Calculations on Na$_2$IrO$_3$ (sodium iridate) [C2/m] with vdW-DF2 yield a spin moment per Ir atom of 0.47 Bohr magnetons. In experiments on it, the ordered moment is 0.22 μB (single crystal, for Ir, single-crystal neutron diffraction).
With MS2, we obtain for HoIr intermetallic [Pm-3m] (remark: 4f moments left out) a spin moment per Ir atom of 0.00 Bohr magnetons.
Calculations on B2 YIr [Pm-3m] with revPBE yield a spin moment per Ir atom of 0.00 Bohr magnetons.
With PBE0, we obtain for ZrIr intermetallic [Pm-3m] a spin moment per Ir atom of 0.41 Bohr magnetons.
Calculations on IrO2 [P42/mnm] with r2SCAN0 yield a spin moment per Ir atom of 0.46 Bohr magnetons.